Simulation summary

VRh in Cmmm, +3% biaxial strain in the (100) plane
functional: r2SCAN
lattice parameter a: 5.587 Å
b-axis lattice constant: 6.893 Å
unit-cell edge length c: 2.872 Å
D_calc: 9.241 g/cm^3
mean nearest-neighbour (NN) spacing: 2.485 Å
minimum first-shell distance around V: 2.321 Å

Cu2GaBS4 in I-4, +3% uniaxial strain along [100]
functional: LC-ωPBE
calculated direct band gap: 7.716 eV
strain energy per atom: 4.413 meV atom⁻¹
uniaxial stress σ (positive in tension): 3.010 GPa

ThTlInF6 in P-6, -1.5% biaxial strain in the (0001) plane
functional: PBEsol
lowest zone-center optical phonon frequency (negative if imaginary): 14.39 cm⁻¹
mean clamped-ion dielectric constant: 3.595
n_avg (long-wavelength limit, mean over directions): 1.896

Fe3CuNi2Ge2 in Fmmm
functional: r2SCAN
remark: doubtful
incompressibility: 164 GPa

CdZn5STe4Se in Cm
functional: rev-vdW-DF2
energy relative to the composition-weighted average of CdZn5SSe5 and CdZn5STe5 in their Cm forms: 10.34 meV atom⁻¹

digallium pentatelluride in I4/m, +2.25% uniaxial strain along [100], other dimensions held
functional: HSE12
calculated direct band gap: 1.969 eV
strain energy per atom: 1.967 meV atom⁻¹
uniaxial stress σ (positive in tension): 0.833 GPa
experimental value: Ga2Te5 (I4/m): smallest direct gap 1.36 eV (film, optical absorption corrected for scattering)

B6N2P2SbAs in P1
functional: LDA
remark: doubtful: it includes the strain energy of another functional's geometry
formation enthalpy: -0.24 eV atom⁻¹

ZrCu5P in P4/mmm
functional: r2SCAN
cell volume per atom: 14.3 Å³/atom

CuPtAg4 in C2/m
functional: EAM (force field)
arithmetic mean of the Voigt and Reuss shear moduli: 43.70 GPa
Young's modulus (Voigt–Reuss–Hill average): 118.5 GPa
ν (Hill average): 0.356
aggregate compressional wave velocity V_P: 3.991 km s⁻¹
transverse acoustic velocity v_T in polycrystalline form: 1.885 km s⁻¹
Debye temperature Θ_D from the average sound velocity: 253.1 K

A15 triniobium tin, +1% uniaxial strain along [111]
functional: PBEsol
calculated band gap E_g: 0.00 eV
experimental value: unstrained Nb3Sn (A15, Pm-3n): band gap 0 eV (a metal, no gap)

Ga2SiSe in I-42d
functional: PBEsol
remark: doubtful
electron band mass: 0.07 m_e

ordered Sn0.5Ge1.5C in P3m1, at 2.5 GPa
functional: PET-MAD-S 1.6 (machine-learned potential)
cell volume per atom: 16.4 Å³/atom

Ca2HfZrGe2O10 in P-1
functional: HSE06
remark: doubtful: the cells may differ in a second way, such as a distortion that only some of them made, so their differences needn't come from the stated change
highest zone-center phonon frequency of the computed cell: 875.1 cm⁻¹

Ca3Sn2PbTe6 in C2/m, +0.5% biaxial strain in the (001) plane
functional: HSE06
lowest zone-center optical phonon frequency (negative if imaginary): -40.42 cm⁻¹

PdCu in R-3m
functional: r2SCAN
formation enthalpy: -0.09 eV atom⁻¹
experimental value: PdCu (Pm-3m): formation enthalpy -25.3 kJ/mol, or -0.131 eV/atom

ZnSc2O in R3m
functional: LDA
density of states within about 0.2 eV of the Fermi energy: 0.786 states/eV per atom
Fermi velocity averaged over the Fermi surface: 2.292 10⁵ m/s